Computed values

compound  space group  method  lowest direct r2SCAN+G0W0 bandgap [eV]  G₀W₀/r²SCAN gap difference E_g(direct) − E_g(fundamental) [eV]  observed
rutile MgF2  P42/mnm  G0W0@r2SCAN  12.54  0.00  band gap 12.4 eV (reflectance)